Mn2Fe3Ge in P2/c by r²SCAN -> bulk modulus 125 GPa
calcite-type strontium carbonate by r²SCAN -> bulk modulus 69 GPa [measured: SrCO3 (Pnma): bulk modulus 62 GPa (powder, high-pressure X-ray diffraction)]
La₃AlO₆ in Cmc2₁ by r²SCAN -> bulk modulus 125 GPa
CuNb₂CS₂ in P3m1 by r²SCAN -> bulk modulus 164 GPa
Li₄Ni₃Co(PO₄)₄ in Pm by r2SCAN+U -> bulk modulus 109 GPa
FePt₂ in I4/mmm by r²SCAN -> bulk modulus 234 GPa
Mn2Fe3Ga3 in Pmmm by r²SCAN -> bulk modulus 114 GPa
orthorhombic perovskite scandium chromite by r2SCAN+U -> bulk modulus 217 GPa
Cs₂V₅O₁₃ in I4mm by r2SCAN+U -> bulk modulus 19 GPa
Al₄As₃P in P-43m by r2SCAN+rVV10 -> bulk modulus 81 GPa
Sr₂AgPb₂FeO₆ in Pnc2 by r2SCAN+U -> bulk modulus 80 GPa
Ba2Nb2TeO10 in Pbca by r²SCAN -> bulk modulus 82 GPa